{"formula": "Cs2Na2SiSe4", "sg": "Ibam", "xc": "r2SCAN+rVV10", "volume [Å³ per atom]": 32.0}
{"formula": "Rb2AgPtBr6", "sg": "#139", "xc": "HSEsol", "calculated band gap [eV]": 0.00}
{"formula": "RhAs2O6", "sg": "C2/m", "xc": "DFT (r2SCAN)", "energy of formation [eV per atom]": -1.09}
{"formula": "La3HfBi5", "sg": "#193", "xc": "hybrid DFT (HSE06)", "calculated band gap [eV]": 0.00}
{"formula": "NaInAl2S4", "sg": "P4/mcc", "xc": "DFT (r2SCAN)", "volume [Å³ per atom]": 21.4}
{"formula": "Cs2RbCoF6", "sg": "Fm-3m", "xc": "r2SCAN+U", "volume [Å³ per atom]": 19.0}
{"formula": "sodium nickel oxide", "sg": "#59", "xc": "DFT (r2SCAN)", "largest atomic moment [μB]": 0.76, "magnetisation [T]": 0.00, "lead of parallel spins over the best other order [meV per magnetic atom]": -89, "expt.": "NaNiO2 (monoclinic Jahn-Teller distorted layered structure, C2/m): ordered moment 1 μB (powder, for Ni, neutron diffraction)"}
{"formula": "RbTlSbF5", "sg": "Cm", "xc": "DD-RSH-CAM with spin-orbit coupling", "calculated band gap [eV]": 5.80}
{"formula": "YBiO2Br2", "sg": "P4mm", "xc": "r2SCAN+rVV10", "energy of formation [eV per atom]": -2.28}
{"formula": "Ra2PbO4", "sg": "#139", "xc": "an estimate of the branch point (r2SCAN)", "height of the branch point above the valence-band top [eV]": 2.28}
{"formula": "normal spinel lithium tetrachlorozincate", "xc": "DFT (PBE)", "bulk modulus [GPa]": 32}
{"formula": "LiMnH2F6", "sg": "#1", "xc": "r2SCAN+rVV10", "largest atomic moment [μB]": 3.16, "magnetisation [T]": 0.00, "lead of parallel spins over the best other order [meV per magnetic atom]": -14}
{"formula": "Cr2F7", "sg": "Imma", "xc": "r2SCAN+U", "density [g/cm³]": 3.27, "energy above competing phases [meV/atom]": 25}
{"formula": "LiMn2ScSe4", "sg": "#14", "xc": "r2SCAN+rVV10", "energy of formation [eV per atom]": -1.35}
{"formula": "LiMo2O4", "sg": "#2", "xc": "r2SCAN+U", "energy of formation [eV per atom]": -2.00}
{"formula": "NiCoO4", "sg": "#10", "xc": "DFT (r2SCAN)", "calculated least direct gap [eV]": 0.78}